At the HSE06 level, trigonal GeSi2C3 (P3m1) (lattice parameters set to SnSi2C3 values) shows a calculated band gap of 2.76 eV.

According to rSCAN, tetragonal FePt2Cu (P4/mmm) (remark: not the ground state) has a calculated band gap of 0.00 eV.

At the r2SCAN level, orthorhombic GeSi5 (Imm2) (+2.4% [100]/[001] shear strain) shows a harmonic mean of the directional hole effective masses of 0.210 m₀, an E_strained − E_unstrained of 2.970 meV atom⁻¹ and a stress in shear of 1.935 GPa.

At the PBEsol level, tetragonal Rb2KVO8 (I-42m) (remark: without LO-TO splitting) shows a highest-frequency Γ mode without LO–TO splitting of 958 cm⁻¹.

According to r2SCAN, rhombohedral PbSnSe2 (R-3m) (under uniaxial strain of +1.2% in the [11-20] direction) has a lattice constant c of 21.04 angstrom, a ρ of 7.045 g/cm³, a mean nearest-neighbour (NN) spacing of 3.032 angstrom, a minimum first-shell distance around Sn of 3.016 angstrom, a longest center-to-vertex distance in the Sn coordination polyhedron of 3.027 angstrom and an average lateral strain of -0.370 %.

At the PBE level, rhombohedral AlGaN2 (R-3m) shows a cell volume per atom of 9.1 A^3/atom.

At the PBE level, Al2PAs (Cm) shows a harmonic mean of the directional hole effective masses of 0.292 m₀, a G_Hill of 43.35 GPa and a Young's modulus E in the Hill approximation of 109.0 GPa.

At the PBE level, cubic HfCo2 (Fd-3m) (remark: doubtful) shows a cell volume per atom of 13.6 A^3/atom. In experiments on it, the volume is 13.68 Å³/atom (diffraction).

According to LDA, cubic perovskite lead metastannate (8 GPa) has a calculated E_g^dir of 2.800 eV. As measured, PbSnO3 (Fd-3m) at ambient pressure has a band gap of 2.8 eV (powder, UV-vis diffuse reflectance).

At the MS2 level, MgSnO2 (P4mm) (remark: doubtful: it includes the strain energy of another functional's geometry) shows a formation enthalpy of -1.92 eV atom⁻¹.

At the PET-MAD-S 1.6 (machine-learned potential) level, TaNb2C3 (I4/mmm) (remark: without LO-TO splitting) shows a highest-frequency Γ mode without LO–TO splitting of 559 cm⁻¹.

At the PBEsol level, monoclinic HfTiGe2Si2 (C2) (+2.4% (001) biaxial strain, out-of-plane dimension fixed) shows a density of states within about 0.2 eV of the Fermi energy of 0.351 states/eV per atom, an E_strained − E_unstrained of 16.39 meV atom⁻¹ and a direction-averaged in-plane stress σ_ip (positive for tension) of 6.705 GPa.